Calculated properties

Q: What does HSE06 give for PbZnSbF (P4/nmm)?
A: The calculated band gap is 0.00 eV.

Q: What does HSE06 give for RuCoCuGa (P4mm)?
A: The calculated band gap is 0.00 eV.

Q: What does LDA give for TlSnBi (P3m1, #156)?
A: The calculated band gap is 0.00 eV.

Q: What does HSE06 give for NaLiPbGeBr3Cl3 (R3, #146) (1:1 superlattice)?
A: The calculated band gap is 4.23 eV.

Q: What does PBEsol+DMFT give for C54 TiSi2?
A: The calculated band gap is 0.00 eV.
In experiments on it, the band gap is 0 eV (face-centred orthorhombic, a metal, no gap).

Q: What does HSE06 give for MgAgAs (P4/nmm, #129)?
A: The calculated band gap is 0.00 eV.

Q: What does rev-vdW-DF2 give for a free-standing 2D crystal of ZrSeHI (bilayer, one layer rotated by 180°, Se directly above I)?
A: The calculated band gap is 0.27 eV.

Q: What does HSE06 give for BiInO3 (P63/mmc)?
A: The calculated band gap is 2.14 eV.

Q: What does PBEsol give for IrCo3 (Imm2, #44)?
A: The calculated band gap is 0.00 eV.

Q: What does PBEsol give for Ba3SSe2 (P-3m1, #164)?
A: The calculated band gap is 1.80 eV.

Task: estimate the HSE06 result for ZrTiO4 (Pmn2_1, #31) (2:2 superlattice).
Answer: calculated band gap 4.25 eV
When ZrTiO4 (alloy, Pbcn) is measured, the band gap is 3.65 eV (diffuse reflectance at room temperature).

Q: What does r2SCAN+rVV10 give for BaAgS2 (Cmcm, #63)?
A: The calculated band gap is 0.00 eV.

Task: estimate the PBEsol+DMFT result for VMoSe2Te2 (P3m1, #156).
Answer: calculated band gap 0.00 eV

Q: What does HISS give for MgZnS2 (P3m1, #156) (3:3 superlattice)?
A: The calculated band gap is 4.20 eV.

Task: estimate the HLE16 result for Mg3Cd3S2Te4 (Cm, #8).
Answer: calculated band gap 2.21 eV

Task: estimate the AM05 result for AuCuAgS2 (P4/mmm, #123) (1:1 superlattice).
Answer: calculated band gap 0.00 eV

Q: What does r2SCAN give for Ir4In3Pb3 (P2/m, #10) (1:1 superlattice)?
A: The calculated band gap is 0.00 eV.

Q: What does r2SCAN+rVV10 give for a free-standing 2D crystal of In2SeS (two monolayers in the same orientation, sulfur above indium)?
A: The calculated band gap is 1.60 eV.

Q: What does HSE06+D3(BJ) give for WHfS4 (Cmm2)?
A: The calculated band gap is 0.00 eV.

Q: What does PBEsol+SOC give for Pt2Pd2Ni2AlGa (Pmmm) (1 + 1 superlattice)?
A: The calculated band gap is 0.00 eV.

Task: estimate the mBJ result for NaSrHgBi (F-43m, #216).
Answer: calculated band gap 0.84 eV

Task: estimate the LDA result for PtGeTe (P213).
Answer: calculated band gap 0.23 eV

Q: What does WC give for ZrSnSi2O8 (I-4, #82) (1:1 superlattice)?
A: The calculated band gap is 2.96 eV.

Task: estimate the HSE06+D3(BJ) result for a free-standing 2D crystal of Ni3GeTe2.
Answer: calculated band gap 0.00 eV